Computed values

With MACE-MPA-0 (machine-learned potential), we obtain for rock-salt LaAs (Fm-3m) (-3% biaxial strain in the (001) plane) (remark: without LO-TO splitting) a highest Γ-point phonon frequency of 157 cm⁻¹.
Calculations on GaAlN2 (P3m1) (-1.5% biaxial strain in the (0001) plane) with DFT-PBEsol yield a hole conductivity effective mass (directional harmonic mean) of 0.671 m₀, a strain energy Es of 6.997 meV per atom and an average of the two in-plane principal stresses (tension taken as positive) of -7.010 GPa.
Calculations on trigonal Cd₂STe (P3m1) (pressurized to 1.5 GPa) with DFT-PBE yield an a-axis lattice constant of 4.386 angstrom, a unit cell dimension c of 7.210 angstrom, a crystallographic density Dx of 5.316 g/cm^3, an avg. NN distance rNN of 2.622 angstrom and an avg. NN distance at the Cd site (4 neighbors) of 2.698 angstrom.
Calculations on tetragonal AuReO₄ (I4₁/a) with DFT-PBE yield a lowest zone-center optical phonon frequency (negative if imaginary) of -46.39 cm⁻¹.
With AM05, we obtain for hexagonal Co₂Cu₂InGa (P6̄m2) a net magnetic moment μ of 0.3 μB per atom.
With DFT-PBEsol, we obtain for rhombohedral KLiNb₂O₆ (R3) a hole conductivity effective mass (directional harmonic mean) of 1.669 m₀.
Calculations on orthorhombic Ge₃Si₅ (Amm2) with SevenNet-0 (machine-learned potential) (remark: without LO-TO splitting) yield a highest Γ-point phonon frequency of 380 cm⁻¹.
Calculations on trigonal Ga₃P₂As (P3m1) with DFT (LDA) yield a lowest zone-center optical phonon frequency (negative if imaginary) of 60.35 cm⁻¹.
Calculations on Pt2Mo-type VNi2 (Immm) (+2% uniaxial strain along [100]) with DFT-PBEsol yield a lowest zone-center optical phonon frequency (negative if imaginary) of 194.3 cm⁻¹.
Calculations on orthorhombic TaSi (Cmmm) with DFT-PBE yield a density of states within about 0.2 eV of the Fermi energy of 0.412 states/eV per atom and an average vF of 8.214 10⁵ m/s.
Calculations on TeO2 (P42/mnm) with DFT-r2SCAN (remark: doubtful) yield a density of states within about 0.2 eV of the Fermi energy of 0.035 states/eV per atom.
Calculations on WMoSe3S (P3m1) with PBE+D3(BJ) yield a formation energy of -0.7 eV/atom.
Calculations on rhombohedral lead metaantimonate (PbSb₂O₆) (R3̄m) with DFT-PBEsol (remark: doubtful) yield a hole conductivity effective mass (directional harmonic mean) of 2.818 m₀.
Calculations on YScInN3 (Imm2) with WC (remark: doubtful: it includes the strain energy of another functional's geometry) yield a total energy with respect to the C2/m configuration with 71% unlike-atom pairs of -12.74 meV per atom.
With DFT-PBE, we obtain for orthorhombic FeCu₃Al₂ (Pnma) a highest spin magnetic moment among all atomic sites of 1.970 μB.
Calculations on HfVSiO6 (P3m1) (at 10 GPa) with r²SCAN+rVV10 yield a net magnetic moment μ of 0.1 μB per atom.
With DFT-PBEsol, we obtain for orthorhombic ZrTaW₂Si₈ (C222) (uniaxial [100] strain of -3%) a distance from Ta to its farthest first-shell neighbor of 3.229 angstrom and a mean ε_trans of 0.740 %.
Experimentally, HgTe (F-43m) has a hole mass of 0.5 m_e (density-of-states), a shear modulus of 14.7 GPa and a Young's modulus of 39.4 GPa (290 K, Hill average from single-crystal stiffnesses). Calculations on trigonal mercury(II) telluride (HgTe) (P3₂21) with DFT-PBEsol yield a hole conductivity effective mass (directional harmonic mean) of 0.680 m₀, an isotropic shear modulus μ (Hill approximation) of 15.25 GPa, an isotropic Young's modulus in the Voigt–Reuss–Hill (VRH) scheme of 39.55 GPa, an elastic modulus C11 of 48.94 GPa and an elastic modulus C12 of 17.24 GPa.
With DFT-PBEsol, we obtain for Ta5NbN6 (P-6) (+2.4% uniaxial strain along [11-20]) an a-axis lattice constant of 5.185 angstrom, a unit cell dimension c of 5.774 angstrom, a crystallographic density Dx of 13.16 g/cm^3, an avg. NN distance rNN of 2.082 angstrom, a distance from nitrogen to the closest atom in its first coordination shell of 2.040 angstrom and a distance from N to its farthest first-shell neighbor of 2.181 angstrom.
Calculations on ScHf2Nb (Pmm2) (+1.5% biaxial strain in the (001) plane) with MACE-MPA-0 (machine-learned potential) yield a strain energy Es of 4.860 meV per atom and an average of the two in-plane principal stresses (tension taken as positive) of 2.414 GPa.
Calculations on cubic Mo₃Ag (Pm3̄m) with DFT-PBEsol yield a lowest zone-center optical phonon frequency (negative if imaginary) of 156.3 cm⁻¹.
Experiment gives FeAsS (P21/c) a volume of 14.62 Å³/atom (diffraction). With r²SCAN+rVV10, we obtain for monoclinic iron arsenide sulfide (FeAsS) (P2₁/c) a volume per atom of 14 Å³ per atom.
With MACE-MPA-0 (machine-learned potential), we obtain for LaBiAl2O6 (P4/nbm) a volume per atom of 11 Å³ per atom.
With DFT (LDA), we obtain for rutile vanadium(IV) oxide (P4₂/mnm) (uniaxial [001] strain of -1%) (remark: doubtful) a strain energy Es of 1.386 meV per atom and a tension-positive uniaxial stress of -2.300 GPa.